{"formula": "rhombohedral MoSTe", "sg": "R3m", "xc": "PBE+D3(BJ)", "volume [Å³ per atom]": 19.8}
{"formula": "EuGe2-type CaSi2", "sg": "P-3m1", "case": "-2.25% biaxial strain in the (11-20) plane", "xc": "r2SCAN meta-GGA", "volume [Å³ per atom]": 20.9, "observed": "unstrained CaSi2 (P-3m1): volume 22.25 Å³/atom (diffraction)"}
{"formula": "trigonal Au2BiO4Sc", "sg": "P-3m1", "case": "biaxial ε∥ = -1.5%, (0001) plane", "xc": "AM05", "volume [Å³ per atom]": 15.6}
{"formula": "rhombohedral I3P", "sg": "R-3", "case": "under uniaxial strain of -0.5% in the [1-100] direction", "xc": "rev-vdW-DF2", "volume [Å³ per atom]": 36.7}
{"formula": "tetragonal C5TaTi4", "sg": "I4/mmm", "xc": "DFT (PBE)", "volume [Å³ per atom]": 10.4}
{"formula": "C15 Au2Pb", "case": "biaxial ε∥ = +2%, (001) plane", "xc": "revPBE", "volume [Å³ per atom]": 23.2, "observed": "unstrained Au2Pb (Fd-3m): volume 20.75 Å³/atom (diffraction)"}
{"formula": "tetragonal Bi2GaTl", "sg": "P4/mmm", "xc": "PET-MAD-S 1.6 (machine-learned potential)", "volume [Å³ per atom]": 29.4}
{"formula": "orthorhombic Co5Rh2Ru2Ta3", "sg": "Pmm2", "case": "biaxial ε∥ = -3%, (001) plane", "xc": "DFT (PBE)", "volume [Å³ per atom]": 12.9}
{"formula": "21R-SZn", "sg": "R3m", "xc": "PET-OMat-S (machine-learned potential)", "volume [Å³ per atom]": 20.2, "observed": "SZn (8-layer polytype, P63mc): volume 19.71 Å³/atom (diffraction)"}
{"formula": "BaSrHf2O6", "sg": "Fm-3m", "xc": "DFT (PBE)", "volume [Å³ per atom]": 14.5}
{"formula": "orthorhombic CoMnNi2", "sg": "Pmmm", "case": "under uniaxial strain of +0.75% in the [010] direction", "xc": "PET-OMat-S (machine-learned potential)", "volume [Å³ per atom]": 11.4}
{"formula": "GdAu3Al7", "sg": "R-3c", "xc": "DFT (PBE)", "volume [Å³ per atom]": 18.3, "observed": "volume 17.76 Å³/atom (diffraction)"}
{"formula": "CaAgCoAs2", "sg": "I-4m2", "case": "-1.5% biaxial strain in the (001) plane", "xc": "DFT (PBE)", "volume [Å³ per atom]": 19.1}
{"formula": "orthorhombic Al5Ta3", "sg": "Pmmm", "case": "biaxial ε∥ = -1%, (001) plane", "xc": "DFT (PBE)", "volume [Å³ per atom]": 16.2}
{"formula": "orthorhombic ordered Zr0.25Hf0.75O2", "sg": "Cmmm", "xc": "r2SCAN meta-GGA", "volume [Å³ per atom]": 12.6}
{"formula": "TiCoNiSi6", "sg": "P3m1", "xc": "DFT (PBE)", "volume [Å³ per atom]": 14.3}